DFT results

cubic SrF2 (space group Fm-3m) | r²SCANh | θ_Debye: 380 K; vs experiment: Debye temperature 380 K (from elastic constants, ultrasonic elastic constants at low temperature)
CsLu7S11 (space group Cmce, no. 64), on the r2SCAN+rVV10 structure | CAM-B3LYP | calculated minimum direct band gap: 5.66 eV
SmScO3 (space group Pnma) | revPBE | volume per atom: 13.2 Å³/atom; vs experiment: volume 12.70 Å³/atom (diffraction)
rutile MnF2 (space group P4_2/mnm, no. 136) | vdW-DF-cx | longitudinal velocity of sound: 5.63 km s⁻¹ | shear-wave speed: 2.62 km s⁻¹ | θ_Debye: 362 K; vs experiment: longitudinal speed of sound 5.779 km/s (rutile, 300 K, Hill average of single-crystal constants, pulse ultrasonic), transverse speed of sound 2.841 km/s (rutile, 300 K, Hill average of single-crystal constants, pulse ultrasonic), Debye temperature 397.6 K (rutile, 298 K, from elastic constants, from Hill average sound velocities at room temperature, resonance)
BaH2 (space group Pnma, no. 62) | DFT (r2SCAN) | enthalpy of formation: -0.62 eV per atom; vs experiment: formation enthalpy -0.6174 eV/atom (single crystal, 298 K)
chalcopyrite CuAlS2 (space group I-42d) | r²SCAN-L | enthalpy of formation: -0.93 eV per atom
CrOCl (space group Pmmn) | vdW-DF2 | spin moment per Cr atom: 2.40 Bohr magnetons
ordered scheelite-type Bi3FeMo2O12 | PBE+U | a-axis length: 17.111 Å | length of lattice vector b: 11.876 Å | lattice parameter c: 5.345 Å | unit-cell angle β: 107.57 degrees